First-principles data

Ti3Ir2Pt [P4/mmm] ((001) biaxial strain, ε = +1.2%) was studied in DFT-LDA, where its theoretical E_gap equals 0.00 eV.
Within PET-OMAD-S+D3(BJ) (machine-learned potential), CsRb2Au3Sb2 [R-3m] is found to have a second-order elastic constant C44 of 11.28 GPa, a Poisson's ratio νH in the Hill approximation of 0.320, a longitudinal sound velocity vl (polycrystalline) of 2.292 km/s, a speed of sound (shear waves, polycrystal) of 1.179 km/s and a θD from elastic constants of 126.8 K.
Sc2RhNi [P4/mmm] was studied in HSE, where its DOS within ~0.2 eV of EF equals 0.386 states/eV per atom, its avg. Fermi velocity vF equals 6.474 10⁵ m/s, its GH equals 53.30 GPa, its Hill-averaged Young's modulus equals 140.8 GPa, its second-order elastic constant C11 equals 213.9 GPa and its second-order elastic constant C12 equals 82.85 GPa.
NbIr [Cmmm] was studied in PBEsol+SOC, where its DOS within ~0.2 eV of EF equals 0.786 states/eV per atom.
Within r²SCAN, W2O2I3Br5 [P1] (remark: doubtful: it includes the strain energy of another functional's geometry) is found to have an excess enthalpy over a mechanical mixture of I4 WOBr4 and I4 WOI4 of 2.599 meV/atom.
Within r²SCAN, AuSn2In [P4/mmm] is found to have a V/N of 24.0 Å³ per atom.
Within GGA-PBEsol, Y6Ge3Se2S [C2/m] ((001) biaxial strain, ε = +1.5%) is found to have a lowest Γ-point phonon frequency excluding acoustic modes (imaginary reported as negative) of 97.50 cm-1.
Cd4STe3 [R3m] was studied in optPBE-vdW, where its heat of formation equals -0.48 eV per atom.
CaPt4Ag [F-43m] was studied in optB88-vdW, where its DOS within ~0.2 eV of EF equals 0.597 states/eV per atom.
KMg4SbBi2 [P4/mmm] was studied in HSE, where its a-axis lattice constant equals 4.742 Å, its lattice constant c equals 11.22 Å, its density equals 4.450 g cm⁻³, its mean nearest-neighbour distance equals 3.038 Å, its minimum first-shell distance around K equals 3.974 Å and its longest K bond length in the first coordination shell equals 4.742 Å.
Within HISS, In3Te4 [R-3m] is found to have a DOS within ~0.2 eV of EF of 0.191 states/eV per atom.
Within HSE, Ga2AlB2Sb5 [Cm] is found to have a V/N of 24.1 Å³ per atom.
CsLiHgF6 [P312] was studied in r2SCAN+D3(BJ)-ATM, where its heat of formation equals -1.93 eV per atom.
Within r²SCAN, SrLu2Se4 [Fd-3m] is found to have a theoretical E_gap of 2.76 eV.
Within GGA-PBEsol, GaAl4As4Sb [I-4m2] (remark: without LO-TO splitting) is found to have a top zone-centre optical mode of 373 cm-1.
CaZnO2 [R-3m] (lattice fixed to that of SrZnO2) was studied in HSE, where its mean nearest-neighbour distance equals 1.968 Å and its mean distance d_avg of the 6 nearest atoms from the Ca site equals 2.524 Å.
Sn3Se4TeS [Cm] was studied in rVV10 (remark: without LO-TO splitting), where its top zone-centre optical mode equals 251 cm-1.
Within r²SCAN, InAl3P3Sb [Pmm2] (under biaxial strain of +3% in the (001) plane, other dimensions fixed) is found to have a lowest Γ-point phonon frequency excluding acoustic modes (imaginary reported as negative) of 68.98 cm-1.
Mn5Sn [Cmmm] (on the lattice of Mn5Ge) was studied in PET-OMat-S (machine-learned potential), where its lowest Γ-point phonon frequency excluding acoustic modes (imaginary reported as negative) equals 173.2 cm-1.
In the lab, SrCaSi (Pnma) shows a volume of 30.63 Å³/atom (diffraction). SrCaSi [P42/mmc] was studied in DFT-LDA, where its V/N equals 31.7 Å³ per atom.
BaSrSb2As2 [Pm] was studied in GGA-PBEsol (remark: doubtful), where its DOS within ~0.2 eV of EF equals 0.298 states/eV per atom.
Within GGA-PBEsol, Bi2ScAlO6 [R3] ((0001) biaxial strain, ε = +0.75%) (remark: without LO-TO splitting) is found to have a top zone-centre optical mode of 681 cm-1.
Ga2TeS [P63mc] was studied in DFT-LDA (remark: doubtful), where its effective mass of electrons equals 0.16 m₀.
Cd2SbAsS4Br2 [Cm] was studied in r²SCAN, where its mean bond length at the As site for 5-fold coordination equals 2.611 Å and its mean bond length at the Sb site for 5-fold coordination equals 2.748 Å.
Mo3Si4Ge2 [C2] was studied in MACE-MPA-0 (machine-learned potential), where its GH equals 139.0 GPa, its Hill-averaged Young's modulus equals 344.7 GPa, its highest phonon frequency at q = 0 for the cell used in the calculation equals 367.7 cm-1, its excess enthalpy over a mechanical mixture of P6222 MoSi2 and P6222 MoGe2 equals 29.79 meV/atom, its Poisson's ratio νH in the Hill approximation equals 0.240 and its longitudinal sound velocity vl (polycrystalline) equals 7.536 km/s.
Within GGA-PBEsol, Sm2ZnGa [P4/mmm] is found to have a V/N of 23.8 Å³ per atom.
Within HSE, Sc2SbSe [P4/mmm] is found to have a heat of formation of -1.43 eV per atom.
Pt8Cu [I4/mmm] was studied in r2SCAN+D3(BJ)-ATM+SOC, where its V/N equals 14.8 Å³ per atom.
TiHfZr2 [P4/mmm] was studied in HISS+SOC, where its lowest Γ-point phonon frequency excluding acoustic modes (imaginary reported as negative) equals 99.48 cm-1.
Na2CuAsS4 [I-42m] was studied in GGA-PBEsol, where its orientationally averaged effective hole mass (harmonic average) equals 1.711 m₀.
Na2CaPbCl6 [R3] was studied in r²SCAN, where its ε(0) equals 8.2.
Within HSE, ScZrMo4 [F-43m] is found to have a V/N of 17.9 Å³ per atom.